Computed values

rhombohedral La$_8$P$_3$Te$_4$S (#166)
functional: r²SCAN+rVV10
mean atomic volume: 30.2 A^3/atom

trigonal vanadium chromium aluminum carbide (VCr$_3$Al$_2$C$_2$) (#156)
functional: DFT (r2SCAN)
mean atomic volume: 11.4 A^3/atom

triclinic Ca$_2$MnV$_2$O$_8$·2H$_2$O (#2)
functional: r²SCAN+U
mean atomic volume: 10.9 A^3/atom

L12 Pb$_3$Pu
functional: DFT (r2SCAN)
mean atomic volume: 28.8 A^3/atom
experiment: volume 27.79 Å³/atom (diffraction)